Computed values

| Crystal | Space group | System | experimental value | Functional | V/N [A^3/atom] |
|---|---|---|---|---|---|
| Y5TaWO12 (yttrium tantalum tungsten oxide) | P-1, No. 2 | - | - | DFT (r2SCAN) | 13.3 |
| Sc5Pt2Cu3Sn3Sb2 | C2, No. 5 | - | - | DFT (r2SCAN) | 20.5 |
| NaCl-type scandium arsenide | - | spin polarization neglected | ScAs (Fm-3m): volume = 20.39 Å³/atom (diffraction) | DFT (r2SCAN) | 20.5 |
| Ta2CTe2 | P63mc | - | - | rev-vdW-DF2 | 19.6 |
| La3Ga3Mo2O12 (lanthanum gallium molybdenum oxide) | P1, No. 1 | - | - | DFT (r2SCAN) | 13.2 |
| BaSrRh4As4 | Cmmm | - | - | DFT (r2SCAN) | 20.7 |
| LiGaSi2O6 clinopyroxene | C2/c, No. 15 | - | volume = 10.12 Å³/atom (298 K, diffraction) | DFT (r2SCAN) | 10.2 |
| zincblende cadmium selenide | F-43m, No. 216 | - | CdSe (P63mc): volume = 28.05 Å³/atom (diffraction) | HSE06+D3 | 27.7 |
| Cs4AuI3 | P4/mmm | - | - | r²SCAN+rVV10 | 44.7 |
| NaGdCd10O8S4 | P1 | - | - | HSEsol | 18.4 |
| CdSe2 (cadmium selenide) | P-421m, No. 113 | - | - | r²SCAN+rVV10 | 25.5 |
| chalcopyrite copper indium telluride | - | - | volume = 29.33 Å³/atom (diffraction) | r²SCAN+rVV10 | 29.8 |
| GeTeS | P21/c, No. 14 | - | - | r²SCAN+rVV10 | 29.8 |
| Zr3Ta2AlC | Fd-3m | - | - | DFT (PBEsol) | 17.6 |
| ZrInB | R-3m | - | - | DFT (r2SCAN) | 16.5 |
| Ta6Ni16Ga4Ge3 (tantalum nickel gallium germanide) | I4/mmm, No. 139 | - | - | DFT (r2SCAN) | 12.6 |
| Al8NbMo3N16H8 | P63/mmc, No. 194 | - | - | DFT (PBEsol) | 9.5 |
| Co2SiN3 | Cmc21, No. 36 | - | - | DFT (r2SCAN) | 10.2 |
| Nb3Ni2Si (niobium nickel silicide) | Fd-3m, No. 227 | - | - | DFT (PBEsol) | 14.2 |
| NaLi2CaAlSiN4 | Pc, No. 7 | - | - | DFT (r2SCAN) | 10.8 |
| LiScTe2 (lithium scandium telluride) | R-3m, No. 166 | - | - | r²SCAN+rVV10 | 25.8 |
| Hf6C5H | C2/m, No. 12 | spin polarization neglected | - | DFT (r2SCAN) | 12.5 |
| thorium digermanide | Cmcm, No. 63 | - | - | DFT (r2SCAN) | 23.6 |
| niobium-tin | P4/mmm, No. 123 | - | Nb3Sn (Pm-3n): volume = 18.33 Å³/atom (diffraction) | DFT (r2SCAN) | 18.8 |
| CrCoSi2 | P21 | - | - | DFT (r2SCAN) | 11.3 |
| CdInF3 (cadmium indium fluoride) | Pnma, No. 62 | - | - | r²SCAN+rVV10 | 16.6 |
| Ba6V12O35(O2) | P1, No. 1 | - | - | DFT (r2SCAN) | 15.5 |
| Ba5Hf12N18 (barium hafnium nitride) | P-31m, No. 162 | - | - | DFT (LDA) | 13.8 |
| Mg-Pd-Pt-Tl compound Mg5Pd2Pt4Tl | P4/mmm, No. 123 | - | - | DFT (PBEsol) | 15.8 |
| Ni16Ge4Si4C | Cm, No. 8 | spin polarization neglected | - | DFT (r2SCAN) | 11.1 |
| Ni6Zn3Al2Ge3 | Ia-3 | - | - | DFT (r2SCAN) | 12.9 |
| Ba18NiHf8O36 | I4/mmm | - | - | DFT (r2SCAN) | 16.4 |